Simulation summary

Compound; Symmetry; System; Functional; Remark; Formation energy per atom [eV per atom]; experiment
WTiTeSe3; -; sheet; DFT-PBEsol; -; -0.61; -
ScAlO3; C2/m; -; DFT (LDA); doubtful: it includes the strain energy of another functional's geometry; -3.56; -
diaspore-type HGaO2; -; -; DFT (LDA); doubtful: it includes the strain energy of another functional's geometry; -1.90; formation enthalpy -705.1 kJ/mol (powder, from solubility measurements and heat-capacity entropy)
TiNbRu2; Fm-3m; -; PET-MAD-S 1.6 (machine-learned potential); -; -0.56; -
Ca2TiSnO6; I4/m; -; DFT-PBE; -; -2.63; -
TaWMoS6; Cm; -; PBE+D3(BJ); -; -1.04; -
MoWSe4; C2/m; -; r2SCAN+SOC; doubtful: it includes the strain energy of another functional's geometry; -0.65; -
ThPd; Pnma; -; PET-OMat-S (machine-learned potential); -; -0.76; -
ordered Hf0.25Zr0.75Mn2; P3m1; -; DFT-PBE; doubtful: it includes the strain energy of another functional's geometry; -0.22; -
ordered W0.5Mo0.5Si2; C2/m; -; DFT (r2SCAN); doubtful: it includes the strain energy of another functional's geometry; -0.38; -
zinc-blende CdSe; F-43m; -; DFT (r2SCAN); doubtful: it includes the strain energy of another functional's geometry; -0.75; CdSe (P63mc): formation enthalpy -144.8 kJ/mol
SbAsP2; P1; -; SevenNet-l3i5+D3(BJ) (machine-learned potential); -; 0.03; -
MgCd2Zn3O6; P31m; -; DFT (r2SCAN); -; -1.66; -
PdTaNbS6; Cm; sheet, 1 layer; PBE+D3(BJ); -; -0.84; -
chalcopyrite AgInS2; -; -; SevenNet-0 (machine-learned potential); -; -0.44; -
ordered Sc0.5In0.5N; P2/m; -; PET-MAD-S 1.6 (machine-learned potential); -; -1.07; -
ordered Ta0.8Nb0.2C; R-3m; -; rSCAN; doubtful: it includes the strain energy of another functional's geometry; -0.74; -
WVS4; P-6m2; -; DFT-PBEsol; doubtful: it includes the strain energy of another functional's geometry; -0.94; -
Bi2Sb2SeTe5; Cm; sheet, 1 layer thick; SevenNet-l3i5 (machine-learned potential); doubtful: it includes the strain energy of another functional's geometry; -0.21; -
PtNi5; C2/m; -; DFT-PBEsol; -; -0.01; -
MnNiTe2; R3m; sheet, 1 layer; MACE-MPA-0 (machine-learned potential); doubtful: it includes the strain energy of another functional's geometry; -0.20; -
CdMnTe2; P-3m1; -; revPBE; doubtful: it includes the strain energy of another functional's geometry; -0.17; -
In5GaSe6; Cm; sheet, 1 layer thick; PBE+D3(BJ); -; -0.42; -
Hf2CuAl3; Cm; -; DFT-PBE; doubtful: it includes the strain energy of another functional's geometry; -0.40; -
AlBN2; Pmc21; -; SCAN; doubtful: it includes the strain energy of another functional's geometry; -1.29; -
Sc3In2AlN6; C2/m; -; DFT-PBE; doubtful: it includes the strain energy of another functional's geometry; -0.93; -
Ba4Al2TaNbO12; I4/mmm; -; DFT-PBE; -; -2.91; -
Ga3Al2P3As2; Imm2; -; DFT-PBEsol; -; -0.41; -
RuGe; Pm-3m; -; DFT-PBE; -; -0.23; -
CsRbBrI; I4/mmm; -; PBE+D4; -; -1.86; -
Zn3Cd2S4Te; Imm2; -; PET-OMat-S (machine-learned potential); -; -0.65; -
ordered FeSe0.5Te0.5; P4/nmm; -; PBE+D3(BJ); -; -0.15; -